First-principles data

Q: What does PBE+D3(BJ) give for SbF4I (P4/nmm)?
A: The density of states within about 0.4 eV of the Fermi energy is 0.312 states/eV per atom.

Q: What does PBEsol give for ordered Co3As0.5P0.5 (C2) (-0.5% biaxial strain in the (010) plane)?
A: The density of states within about 0.4 eV of the Fermi energy is 1.112 states/eV per atom, the spin polarization near EF is -49.26 %, the highest spin magnetic moment among all atomic sites is 1.337 μ_B, the strain energy is 0.480 meV atom⁻¹ and the ⟨σ∥⟩ (tension positive) is -1.521 GPa.

Q: What does rev-vdW-DF2 give for ordered Ta0.5Nb0.5Se0.5S0.5Te (P3m1)?
A: The density of states within about 0.4 eV of the Fermi energy is 0.761 states/eV per atom.

Task: estimate the r2SCAN result for MnPt5Ni6 (P4/mmm).
Answer: density of states within about 0.4 eV of the Fermi energy 0.941 states/eV per atom, spin polarization near EF -54.11 % and highest spin magnetic moment among all atomic sites 3.759 μ_B

Q: What does PBEsol give for Ta2WMo3C6 (Cm) (+1.5% uniaxial strain along [001])?
A: The density of states within about 0.4 eV of the Fermi energy is 0.460 states/eV per atom.

Task: estimate the PBEsol result for Sn2Si4C5Ge (P3m1) (+3.6% biaxial strain in the (10-10) plane).
Answer: density of states within about 0.4 eV of the Fermi energy 0.180 states/eV per atom, strain energy 32.41 meV atom⁻¹ and ⟨σ∥⟩ (tension positive) 10.37 GPa

Q: What does rev-vdW-DF2 give for In2Al4N5Sb (P3m1) (+2% biaxial strain in the (0001) plane)?
A: The density of states within about 0.4 eV of the Fermi energy is 0.122 states/eV per atom, the strain energy is 10.44 meV atom⁻¹ and the ⟨σ∥⟩ (tension positive) is 5.582 GPa.

Task: estimate the PBEsol result for Ti3CrMo2N6 (P-6) (-1.5% biaxial strain in the (0001) plane).
Answer: density of states within about 0.4 eV of the Fermi energy 0.294 states/eV per atom, spin polarization near EF 10.61 %, highest spin magnetic moment among all atomic sites 0.251 μ_B, strain energy 9.286 meV atom⁻¹ and ⟨σ∥⟩ (tension positive) -9.812 GPa

Q: What does PW91 give for V4InC3 (P63/mmc) (+4.5% biaxial strain in the (0001) plane)?
A: The density of states within about 0.4 eV of the Fermi energy is 0.705 states/eV per atom.

Q: What does PBE give for HfZrRuN3 (P21/m) (on the lattice of HfZrNbN3) (remark: doubtful)?
A: The density of states within about 0.4 eV of the Fermi energy is 0.371 states/eV per atom.

Task: estimate the PBE result for HfMo2N3 (P-6m2) (+1.5% biaxial strain in the (10-10) plane).
Answer: density of states within about 0.4 eV of the Fermi energy 0.427 states/eV per atom, strain energy 9.849 meV atom⁻¹ and ⟨σ∥⟩ (tension positive) 9.685 GPa

Q: What does r2SCAN give for Ta2Al3C4 (P63/mmc) (+2% biaxial strain in the (11-20) plane)?
A: The density of states within about 0.4 eV of the Fermi energy is 0.136 states/eV per atom, the strain energy is 11.88 meV atom⁻¹ and the ⟨σ∥⟩ (tension positive) is 8.286 GPa.

Q: What does SCAN give for SnSi5 (P-3m1) (on the lattice of GeSi5)?
A: The density of states within about 0.4 eV of the Fermi energy is 0.083 states/eV per atom.

Task: estimate the PBEsol result for MgNi2O4 (Fd-3m) (spins ferromagnetic).
Answer: density of states within about 0.4 eV of the Fermi energy 0.530 states/eV per atom, spin polarization near EF 87.38 % and highest spin magnetic moment among all atomic sites 0.747 μ_B

Q: What does PBE+D3(BJ) give for TaMo3S6Se2 (Pm) (-1% biaxial strain in the (001) plane) (remark: doubtful)?
A: The density of states within about 0.4 eV of the Fermi energy is 0.259 states/eV per atom.

Task: estimate the r2SCAN result for NbAl5 (P-3m1).
Answer: density of states within about 0.4 eV of the Fermi energy 0.444 states/eV per atom

Q: What does WC give for PtNi3Si4 (Cmc21) (+1.6% uniaxial strain along [010], other dimensions held)?
A: The density of states within about 0.4 eV of the Fermi energy is 0.302 states/eV per atom, the strain energy is 2.954 meV atom⁻¹ and the uniaxial tensile stress (negative in compression) is 4.116 GPa.

Task: estimate the PBE+D3(BJ) result for VNb3S4Se4 (P-3m1) (+1% biaxial strain in the (0001) plane).
Answer: density of states within about 0.4 eV of the Fermi energy 0.567 states/eV per atom, spin polarization near EF 5.01 %, strain energy 1.762 meV atom⁻¹ and ⟨σ∥⟩ (tension positive) 1.562 GPa

Q: What does PBE give for K4As3 (Cmcm)?
A: The density of states within about 0.4 eV of the Fermi energy is 0.279 states/eV per atom.

Q: What does optB88-vdW give for ZrGe2SiS8 (Imm2) (at 4 GPa)?
A: The density of states within about 0.4 eV of the Fermi energy is 0.297 states/eV per atom.

Q: What does rSCAN give for In5GaSb6 (C2/m) (at 2 GPa) (remark: doubtful)?
A: The density of states within about 0.4 eV of the Fermi energy is 0.496 states/eV per atom.

Task: estimate the PBEsol result for PdNi7Ge7Si (Pm) (+0.8% biaxial strain in the (001) plane).
Answer: density of states within about 0.4 eV of the Fermi energy 0.345 states/eV per atom

Task: estimate the LDA result for Nb3WO8 (Cmmm) (+2% biaxial strain in the (010) plane).
Answer: density of states within about 0.4 eV of the Fermi energy 0.501 states/eV per atom

Q: What does GFN1-xTB (tight binding) give for NbWMo2S8 (Pmm2) (+4.5% shear strain between [100] and [001])?
A: The density of states within about 0.4 eV of the Fermi energy is 0.361 states/eV per atom, the strain energy is 6.198 meV atom⁻¹ and the shear stress τ is 2.584 GPa.

Q: What does PBE+D3(BJ) give for ordered MoSe0.75Te1.25 (Pm) (+2% biaxial strain in the (001) plane)?
A: The density of states within about 0.4 eV of the Fermi energy is 0.369 states/eV per atom, the strain energy is 8.689 meV atom⁻¹ and the ⟨σ∥⟩ (tension positive) is 3.009 GPa.

Task: estimate the WC result for H2PbFe2As2O10 (C2/m).
Answer: density of states within about 0.4 eV of the Fermi energy 0.298 states/eV per atom, spin polarization near EF -20.70 % and highest spin magnetic moment among all atomic sites 3.678 μ_B

Task: estimate the LDA result for NiNb2S5 (Cmcm) (-0.75% biaxial strain in the (010) plane).
Answer: density of states within about 0.4 eV of the Fermi energy 0.291 states/eV per atom

In experiments on CoPt (P4/mmm), the ordered moment is 1.7 μB (for Co, on a powder).
Task: estimate the PBE result for L10 CoPt (P4/mmm) (spins ferromagnetic).
Answer: density of states within about 0.4 eV of the Fermi energy 1.143 states/eV per atom, spin polarization near EF -55.10 % and highest spin magnetic moment among all atomic sites 1.869 μ_B

Q: What does LAK give for Pb5HgSe5Te (P3m1)?
A: The density of states within about 0.4 eV of the Fermi energy is 0.043 states/eV per atom.

Task: estimate the r2SCAN+rVV10 result for ordered Fe3Sn0.5Si1.5Pb (P3m1).
Answer: density of states within about 0.4 eV of the Fermi energy 0.566 states/eV per atom, spin polarization near EF -19.50 % and highest spin magnetic moment among all atomic sites 2.146 μ_B

As measured, SrRuO3 (Pnma) has an ordered moment of 1.4 μB (for Ru, at a low temperature, by neutron diffraction, on a powder).
Task: estimate the PBE result for SrRuO3 (Imma).
Answer: density of states within about 0.4 eV of the Fermi energy 0.481 states/eV per atom, spin polarization near EF -28.37 % and highest spin magnetic moment among all atomic sites 1.252 μ_B

Q: What does PW91 give for TiTaNbCo9 (P4mm) (-2% biaxial strain in the (001) plane)?
A: The density of states within about 0.4 eV of the Fermi energy is 1.179 states/eV per atom, the strain energy is 11.85 meV atom⁻¹ and the ⟨σ∥⟩ (tension positive) is -7.833 GPa.